* GaAl2Sb3 (space group Imm2), (010) surface, 19.6 Å film: DFT-PBEsol CBM depth below vacuum 4.13 eV
* ScGaAl2P4 (space group P4/mmm, no. 123), Ga_Sc^0, (001) biaxial strain ε = +3%, 32-atom cell, relative to the pure elements: DFT-PBE (remark: doubtful: it includes the strain energy of another functional's geometry) ΔE_f 3.04 eV
* Os (space group Cmcm, no. 63): DFT-PBE unit cell dimension a 2.755 Å, cell length b 4.772 Å, cell length c 4.343 Å, ρ 22.13 g/cm3, average nearest-neighbor distance ⟨d_NN⟩ 2.691 Å, mean bond length at the Os site for 12-fold coordination 2.723 Å [experiment: Os (P63/mmc): density 22.61 g/cm³ (wrought metal)]
* HfZrO4 (space group Cmmm), (010) surface, 13.8 Å film: DFT-PBE VBM depth below vacuum 7.32 eV
* ordered InTe0.5Se0.5 (space group Pmn21, no. 31), isolated sheet, 2L: rev-vdW-DF2 VBM depth below vacuum 5.48 eV
* K2Pb2Si2O7(10-10) slab (space group P-3, no. 147), 14.9-Å-thick slab: HSE06+D3(BJ) CBM depth below vacuum 1.33 eV
* GeCrTe3 (space group R-3), sheet, 2 layers: rev-vdW-DF2 average nearest-neighbor distance ⟨d_NN⟩ 2.608 Å, thickness t measured between outermost atomic centres 10.26 Å, mean interlayer d-spacing 6.828 Å
* TaTiC2(110) slab (space group P4/mmm, no. 123), 8.8-Å-thick slab: AM05 DOS near E_F (about ±0.2 eV) 0.239 states/eV per atom
* C14 ZrMn2 (space group P63/mmc, no. 194): DFT-PBEsol formation energy from the elements -0.23 eV atom⁻¹ [experiment: formation enthalpy -74.1 kJ/mol (powder, high-temperature direct synthesis calorimetry)]
* B2 NiAl(110) slab, 12.3-Å-thick slab: DFT-PBE average nearest-neighbor distance ⟨d_NN⟩ 2.476 Å, distance between the top and bottom atomic planes of the slab 10.41 Å, minimum distance between any two atoms 2.421 Å
* InGa2PAs2(11-20) slab (space group P3m1, no. 156), 6.1-Å-thick slab: DFT (r2SCAN) theoretical band gap 0.63 eV
* ordered Si0.5Ge0.25Sn0.25(11-20) slab (space group R3m, no. 160), 4.1 Å slab, dangling bonds saturated with H: MACE-MPA-0 (machine-learned potential) surface energy referenced to the bulk and molecular H2 0.118 J m⁻²
* Ga2AlAsSb2(11-20) slab (space group P3m1, no. 156), 6.5-Å-thick slab: DFT-PBE VBM depth below vacuum 4.86 eV
* Sc4Y3N7 (space group C2/m), neutral Y vacancy (site 2 of 2), 42-atom cell: DFT-PBEsol (remark: doubtful: the moment doesn't fit the electron count, so bands are partly filled on this k-mesh) total spin magnetic moment of the cell 1.246 μ_B, largest local magnetic moment (spin contribution) 0.152 μ_B
* Na4PBr (space group R-3m, no. 166), S_Br, site fraction 1/4: DFT (r2SCAN) (remark: doubtful: the moment doesn't fit the electron count, so bands are partly filled on this k-mesh) total spin magnetic moment of the cell 0.748 μ_B, largest local magnetic moment (spin contribution) 0.096 μ_B
* LiTi2O4 (space group I41/amd), neutral O interstitial, 28-atom cell: DFT-PBEsol largest displacement of a host atom 1.060 Å
* VCrP2Se8 (space group C2, no. 5), isolated sheet, 1 monolayer: rVV10 E_vac − E_F 5.16 eV
* Ga2AlAs3 (space group Imm2, no. 44): rev-vdW-DF2 theoretical band gap 0.79 eV
* ordered In0.2Al0.8Sb (space group R3m, no. 160): DFT-PBE bulk modulus K 47 GPa
* Ta3B4 (space group Immm, no. 71): DFT-PBEsol formation energy from the elements -0.83 eV atom⁻¹
* Re2SiGe (space group P21): PET-OMAD-S (machine-learned potential) formation energy from the elements -0.14 eV atom⁻¹
* ordered TiGe0.5Si1.5(100) slab (space group C2, no. 5), 6.4-Å-thick slab: DFT-PBE DOS near E_F (about ±0.2 eV) 0.660 states/eV per atom
* NaTh3 (space group Pm-3m, no. 221), K_Na, site fraction 1/8: r2SCAN+SOC (remark: doubtful: it includes the strain energy of another functional's geometry) energy of substitution 1.26 eV
* ordered Hf0.25Zr0.75O2(010) slab (space group Immm, no. 71), 3.5-Å-thick slab: DFT-PBE surface formation energy 1.86 J m⁻²